compound  symmetry  system  theory  remark  result  experiment
Hf₂Ti₂VN₅  R3̄m, rhombohedral  -  PBEsol  -  a 3.050 Å; c-axis lattice parameter 37.16 Å  -
TiMoAlN  P63mc  V substituting for Mo, 1 in 8  r2SCAN  -  a 2.963 Å; c-axis lattice parameter 13.54 Å; ⟨d⟩ from the doped site to its 3 NNs 2.010 Å; per-atom volume change ΔV/V0 -0.518 %  -
fergusonite LuTaO₄  C2/c, monoclinic  point defect Re_{Lu}, Re doping level: 12.5%  HSE06  -  a 6.894 Å; lattice parameter b 10.89 Å; c-axis lattice parameter 4.988 Å; ⟨d⟩ from the doped site to its 8 NNs 2.347 Å; per-atom volume change ΔV/V0 -0.478 %  -
θ-Al2Cu  I4/mcm  V substituting for Cu, 12.5% V  r2SCAN  -  a 6.042 Å; c-axis lattice parameter 4.806 Å; ⟨d⟩ from the doped site to its 10 NNs 2.566 Å; per-atom volume change ΔV/V0 1.547 %  -
RbAuHgS2  P-1  -  PBEsol  -  a 5.728 Å; lattice parameter b 6.899 Å; c-axis lattice parameter 7.252 Å  -
Cu2Bi2O2SSe  P4mm  -  r2SCAN+D3(BJ)  -  a 3.872 Å; c-axis lattice parameter 8.736 Å; calculated density 8.722 g/cc; mean distance to the closest neighbouring atom 2.348 Å; mean interlayer distance 8.736 Å  -
Sc₅Ga₂Te  Fmmm, orthorhombic  -  PBEsol  -  a 10.36 Å; lattice parameter b 10.37 Å; c-axis lattice parameter 12.34 Å  -
CaSc₂Zr₃N₆  P1̄, triclinic  point defect Bi_{Zr} (site 2 of 2), substitution level 1/9  r2SCAN  -  a 3.269 Å; lattice parameter b 6.575 Å; c-axis lattice parameter 7.311 Å; ⟨d⟩ from the doped site to its 6 NNs 2.433 Å; per-atom volume change ΔV/V0 2.123 %  -
Lu4Zr3O12  P-1  -  HSE06  -  a 6.260 Å; lattice parameter b 6.289 Å; c-axis lattice parameter 6.450 Å  -
Pd₂Cu₁₃  P1̄, triclinic  point defect Pt_{Pd}, substitution level 1/4  r2SCAN  -  a 5.704 Å; lattice parameter b 5.789 Å; c-axis lattice parameter 6.289 Å; ⟨d⟩ from the doped site to its 12 NNs 2.601 Å; per-atom volume change ΔV/V0 0.189 %  -
Ca₂Pd₆As₃  P31m, trigonal  point defect Cd_{Ca}, substitution level 1/6  r2SCAN  -  a 7.311 Å; c-axis lattice parameter 4.379 Å; ⟨d⟩ from the doped site to its 15 NNs 3.211 Å; per-atom volume change ΔV/V0 -0.414 %  -
MnFe2Ni2  P4/mmm  Cr substituting for Fe (next to 4 Fe, 4 Mn and 4 Ni), 12.5% Cr  r2SCAN  doubtful  a 2.594 Å; c-axis lattice parameter 17.66 Å; ⟨d⟩ from the doped site to its 12 NNs 2.612 Å; per-atom volume change ΔV/V0 0.580 %  -
BaNpP₂O₈  C2/c, monoclinic  -  PBEsol  -  a 12.51 Å; lattice parameter b 5.384 Å; c-axis lattice parameter 9.448 Å  -
Ti₅Si  Cmmm, orthorhombic  -  r2SCAN  -  a 3.907 Å; lattice parameter b 12.97 Å; c-axis lattice parameter 3.817 Å; calculated density 4.592 g/cc; mean distance to the closest neighbouring atom 2.733 Å; shortest interatomic distance 2.731 Å  -
La₂Zr₂O₇  Fd3̄m, cubic  point defect Sb_{Zr}, substitution level 1/8  r2SCAN  -  a 10.83 Å; ⟨d⟩ from the doped site to its 6 NNs 2.130 Å; per-atom volume change ΔV/V0 0.329 %  -
Mg2C3  C2/m  P substituting for C (5-fold site), 1 in 24  r2SCAN  -  a 4.806 Å; lattice parameter b 4.737 Å; c-axis lattice parameter 5.105 Å; mean distance between the dopant and the closest atom 1.821 Å; per-atom volume change ΔV/V0 3.587 %  -
Ca3Pt2Ga9  C2/m  -  r2SCAN  -  a 13.16 Å; lattice parameter b 9.914 Å; c-axis lattice parameter 4.255 Å  -
K₂CdSnS₄  C2, monoclinic  point defect I_{S} (site 2 of 2), I doping level: 25%  HSE06  -  a 9.467 Å; lattice parameter b 9.325 Å; c-axis lattice parameter 7.229 Å; ⟨d⟩ from the doped site to its 2 NNs 3.221 Å; per-atom volume change ΔV/V0 10.66 %  -
Mg₂Zn₃Se₂Te₃  Cm, monoclinic  point defect Al_{Zn} (site 1 of 3), substitution level 1/9  r2SCAN  -  a 7.482 Å; lattice parameter b 4.290 Å; c-axis lattice parameter 17.75 Å; ⟨d⟩ from the doped site to its 4 NNs 2.651 Å; per-atom volume change ΔV/V0 1.451 %  -
hP16-WB₃  P6₃/mmc, hexagonal  -  r2SCAN  -  a 5.181 Å; c-axis lattice parameter 6.297 Å  a = 5.199, c = 6.347 Å (hexagonal, 300 K, powder X-ray diffraction)
K2VFCl4  P4/mmm  -  r2SCAN  -  a 7.262 Å; c-axis lattice parameter 3.883 Å  -
CuGaAl  P4/nmm, tetragonal  -  r2SCAN  -  a 4.075 Å; c-axis lattice parameter 5.678 Å  -
Mg₂B  P3̄m1, trigonal  point defect C_{B}, substitution level 1/18  r2SCAN  -  a 3.123 Å; c-axis lattice parameter 11.13 Å; ⟨d⟩ from the doped site to its 3 NNs 1.738 Å; per-atom volume change ΔV/V0 -0.903 %  -
Ag₄GeSb₃Te₈  R3̄m, rhombohedral  point defect Br_{Te} (next to 3 Ag and 3 Sb), substitution level 1/16  r2SCAN  -  a 8.588 Å; c-axis lattice parameter 20.81 Å; ⟨d⟩ from the doped site to its 6 NNs 3.073 Å; per-atom volume change ΔV/V0 0.457 %  -